Calculated properties

formula & space group & theory & remark & volume [Å³/atom] & experimental value \\
\hline
K2AuBr5 & C2/m & DFT-PBEsol & - & 33.2 & - \\
InGaAs2 & P4/mmm, tetragonal & DFT-PBEsol & - & 20.8 & - \\
half-Heusler TiNiSb & - & MACE-MPA-0 (machine-learned potential) & - & 17.2 & volume 16.92 Å³/atom (diffraction) \\
CsBrF & I4/mmm, tetragonal & DFT-PBEsol & - & 29.9 & - \\
Ta5NbTe8 & Pm, monoclinic & DFT-PBEsol & - & 25.0 & - \\
Co4Hf2Si3Ge & Amm2 & DFT-PBEsol & doubtful: it relaxed to a cell whose proportions differ from the given one's by over 8% & 13.2 & - \\
Zr4Rh4Sb3As & P-43m & DFT-PBEsol & - & 19.9 & - \\
V10CuAu & C2/m & DFT-PBEsol & doubtful: it relaxed to a cell whose proportions differ from the given one's by over 8% & 13.1 & - \\
PtPd4Cu4 & I4/mmm, tetragonal & PET-OMat-S (machine-learned potential) & - & 13.9 & - \\
Ba2Mg6SiGe2 & Amm2 & SevenNet-l3i5 (machine-learned potential) & - & 26.9 & - \\
IrRh3 & Pm-3m, cubic & DFT-PBEsol & - & 13.6 & - \\
SrW2O6 & C2/m, monoclinic & PET-MAD-S 1.6 (machine-learned potential) & - & 14.0 & - \\
LuScH2O2Se2 & Pm, monoclinic & MACE-MPA-0+D3(BJ) (machine-learned potential) & - & 14.6 & - \\
BaZnTiSe4 & P4/nbm, tetragonal & DFT (r2SCAN) & - & 29.8 & - \\
Sc3PdGe3 & C2/m & MACE-MPA-0 (machine-learned potential) & - & 18.8 & - \\
MgRuO4 & P2/c, monoclinic & DFT (r2SCAN) & - & 10.6 & - \\